DFT results

Ti3VC2N2 (R-3m), lattice parameters set to Ti3TaC2N2 values by N12 => density of electronic states g(E) within roughly 0.2 eV on either side of the Fermi level 0.452 states/eV per atom
C20H14MnO10 (P-1) by rVV10 => highest spin moment of any atom 4.226 μB
CoAlF6 (R-3) by PET-OMat-S (machine-learned potential) (remark: without LO-TO splitting) => maximum zone-center phonon frequency (no LO-TO splitting) 628 cm-1
Co5Pd (P-3m1) by GGA-PBEsol => lattice parameter a 2.530 Å, unit cell dimension c 12.20 Å, calculated density 9.849 g/cm3, average nearest-neighbor distance ⟨dNN⟩ 2.446 Å
Zn7Se5Te2 (R3m) by r²SCAN => lattice parameter a 4.101 Å, unit cell dimension c 70.23 Å, calculated density 5.395 g/cm3, average nearest-neighbor distance ⟨dNN⟩ 2.476 Å
Ag3Sb2 (Ibam) by MACE-MPA-0 (machine-learned potential) => heat of formation 0.10 eV atom⁻¹
Mo2Cr2C3 (C2/m) by SevenNet-l3i5 (machine-learned potential) => mean atomic volume 10.9 A^3/atom
LaPO4 (I41/a) by SCAN (remark: doubtful: it includes the strain energy of another functional's geometry) => heat of formation -3.35 eV atom⁻¹; vs observed: LaPO4 (P21/c): formation enthalpy = -1994 kJ/mol (powder, 298 K, oxide melt solution calorimetry)
CaS2C2O6F6 (R-3), +2.4% biaxial strain parallel to (0001) by PBEsol+D3 => calculated Eg^dir 7.054 eV
ZrRuCoAl (F-43m) by PET-OMat-S (machine-learned potential) => heat of formation -0.62 eV atom⁻¹
tungsten disulfide (WS2), 2D sheet by r²SCAN => frequency of the lowest Γ-point optical mode (negative values denote imaginary frequencies) 294.8 cm-1
Hg4SeS (R-3m), lattice parameters set to In4SeS values by HSE06 => density of electronic states g(E) within roughly 0.4 eV on either side of the Fermi level 0.295 states/eV per atom